First-principles data

Q: What does evGW0@r²SCAN give for Ag2Cl6InNa in No. 146?
A: The calculated band gap is 4.35 eV.

Task: estimate the DFT-HSE06 result for GaTaO4 (gallium tantalate) in No. 65.
Answer: calculated band gap 3.64 eV
As measured, GaTaO4 (P2/c) has a band gap of 4.61 eV (powder, diffuse reflectance).

Task: estimate the DFT-r2SCAN result for Zr3VCN in Imm2.
Answer: density 6.281 g/cm^3, average distance from each atom to its closest neighbor 2.149 angstrom, unit-cell parameter a 4.250 angstrom, lattice parameter b 4.649 angstrom, lattice constant c 9.382 angstrom and average nearest-neighbor distance at the 3-coordinate Zr site 2.248 angstrom

Q: What does DFT-r2SCAN give for CdAl4P4Te in R3m (-1% uniaxial strain along [11-20]) (remark: without LO-TO splitting)?
A: The highest optical phonon frequency at Γ is 454 cm-1.